LaNiSi (I41md): calculated and measured properties

Superconducting temperature
- calculated, isotropic Eliashberg theory in PBEsol: 3.3 K
- calculated, r2SCAN, by Allen and Dynes formula: 6.1 K
- calculated, r2SCAN, by McMillan's formula: 5.9 K
- calculated, anisotropic Eliashberg theory in PBEsol: 3.5 K
- calculated, r2SCAN meta-GGA: 5.3 K
- expt.: 1.25 K (by magnetic susceptibility, on a polycrystal)
- expt.: 1.23 K

Band gap
- calculated, WC: 0.00 eV
- calculated, DFT (PBEsol): 0.00 eV
- calculated, PW91: 0.00 eV
- calculated, DFT-LDA: 0.00 eV
- calculated, rev-vdW-DF2: 0.00 eV
- calculated, OFR2: 0.00 eV
- calculated, HSE06 hybrid DFT: 0.00 eV
- calculated, HISS: 0.00 eV
- calculated, r2SCAN+rVV10: 0.00 eV
- calculated, RPBE: 0.00 eV
- calculated, r2SCAN meta-GGA: 0.00 eV
- calculated, MS1: 0.00 eV
- calculated, PBEsol+DMFT: 0.00 eV
- calculated, DFT (PBE): 0.00 eV
- expt.: 0 eV (a metal, no gap)

Lattice constant a
- calculated, DFT (PBEsol): 4.142 Å
- calculated, r2SCAN meta-GGA: 4.192 Å
- calculated, DFT (PBE): 4.19 Å
- calculated, DFT-LDA: 4.113 Å
- expt.: 4.18 Å (powder XRD)
- expt.: 4.178 Å (powder XRD)